| crystal | symmetry | method | volume [Å³/atom] | measured |
|---|---|---|---|---|
| α-NaFeO2-type KBiSe2 | - | r2SCAN+rVV10 | 29.9 | volume = 30.22 Å³/atom (298 K, diffraction) |
| Cu2SiSe3 | Cmc21 | r2SCAN+rVV10 | 20.4 | - |
| Ca17HgSb6(BO3)6 | P31m | r2SCANh | 18.4 | - |
| ReB3 | R-3m | r²SCAN | 9.1 | - |